Within DFT (PBEsol), cubic CTa is found to have a volume per atom of 11.0 A^3/atom. Experimentally, CTa (Fm-3m) has a volume of 11.04 Å³/atom (diffraction).
NaLiBaSrH6 (I-4m2) was studied in DFT (PBE), where its volume per atom equals 13.3 A^3/atom.
Within MACE-MPA-0 (machine-learned potential), O4SeTeY4 (Cmmm) is found to have a volume per atom of 18.6 A^3/atom.
the indium aluminum arsenide In2AlAs3 (Cc) was studied in DFT (PBE), where its volume per atom equals 27.3 A^3/atom.
Within DFT (PBEsol), ordered CoAs0.5Sb0.5 (Cm) is found to have a volume per atom of 14.7 A^3/atom.
CaMgMoO8W (I-4) was studied in DFT (PBE), where its volume per atom equals 12.4 A^3/atom.
ordered Ta0.75Nb0.25P (C2) was studied in DFT (PBEsol), where its volume per atom equals 15.5 A^3/atom.
GeMgN2 (P3m1) was studied in PET-OMat-S (machine-learned potential), where its volume per atom equals 12.3 A^3/atom.
Within MACE-MPA-0 (machine-learned potential), BiCdIS2 (C2/m) is found to have a volume per atom of 28.4 A^3/atom.
Within SevenNet-0+D3(BJ) (machine-learned potential), BrKO3 (R3m) is found to have a volume per atom of 17.3 A^3/atom. When it is measured, the volume is 16.95 Å³/atom (diffraction).
intermetallic TaTiAl8 (P2/m) was studied in EAM (force field) (remark: doubtful: it relaxed to a cell whose proportions differ from the given one's by over 8%), where its volume per atom equals 16.9 A^3/atom.
Within Stillinger-Weber (force field), ordered Zn0.5Hg0.5S0.5Te0.5 (R3m) is found to have a volume per atom of 26.6 A^3/atom.
Within DFT (PBEsol), B2Nb2S7O (Cm) is found to have a volume per atom of 16.2 A^3/atom.
Within PET-MAD-S 1.6 (machine-learned potential), intermetallic Hf5Zr (P-6m2) is found to have a volume per atom of 22.7 A^3/atom.
Within rigid-ion Morse (force field), spinel CoCr2O4 (Fd-3m) (remark: not the ground state) is found to have a volume per atom of 10.5 A^3/atom. As measured, CoCr2O4 (Fd-3m) has a volume of 10.34 Å³/atom (diffraction).
Pd was studied in SCAN, where its volume per atom equals 14.8 A^3/atom. When it is measured, the volume is 14.71 Å³/atom (diffraction).
I-AuBr (I41/amd) was studied in PBE+D3(BJ), where its volume per atom equals 28.0 A^3/atom. In experiments on AuBr (I41/amd), the volume is 27.85 Å³/atom (diffraction).
Ni2Pt2GeSi3 (Pm) was studied in DFT (PBE), where its volume per atom equals 14.3 A^3/atom.
Within PET-OMat-S (machine-learned potential), BiSb3SeTe5 (Cm) is found to have a volume per atom of 35.1 A^3/atom.
Within DFT (PBE), Pb2SSe (R-3m) is found to have a volume per atom of 28.5 A^3/atom.
SnZnSe2 (R3m) was studied in r2SCAN+D3(BJ), where its volume per atom equals 27.1 A^3/atom.
Within DFT (PBE), KNaGeAs2 (C2) is found to have a volume per atom of 29.3 A^3/atom.
the titanium nickel silicide Ti5Ni3Si8 (Pm) was studied in DFT (PBEsol), where its volume per atom equals 13.4 A^3/atom.
the manganese bismuth iron oxide MnBiFe2O6 (R3) was studied in DFT (PBEsol) (remark: not the ground state), where its volume per atom equals 11.4 A^3/atom.
Within DFT (PBEsol), the palladium gallium aluminum germanide PdGa2Al2Ge (R3m) is found to have a volume per atom of 18.2 A^3/atom.
CHf2N (P4/mmm) was studied in WC, where its volume per atom equals 11.9 A^3/atom.
Within PET-OMAD-S (machine-learned potential), Au2Ge2Te5 (P-3m1) is found to have a volume per atom of 24.7 A^3/atom.
the tungsten nitride WN (P6_3mc) was studied in MACE-MPA-0 (machine-learned potential), where its volume per atom equals 12.0 A^3/atom. Measurements on WN (P-6m2) find a volume of 10.23 Å³/atom (diffraction).
Within DFT (PBE), α-cristobalite O2Si is found to have a volume per atom of 15.3 A^3/atom. When it is measured, the volume is 14.27 Å³/atom (diffraction).
Within DFT (PBE), ordered Si0.25Ge0.75 (R3m) is found to have a volume per atom of 23.0 A^3/atom.
ordered CaI1.25Br0.75 (Cm) was studied in PET-OMat-S (machine-learned potential), where its volume per atom equals 39.8 A^3/atom.
the cadmium lead selenide CdPb3Se4 (Pm-3m) was studied in PET-OMAD-S (machine-learned potential), where its volume per atom equals 27.0 A^3/atom.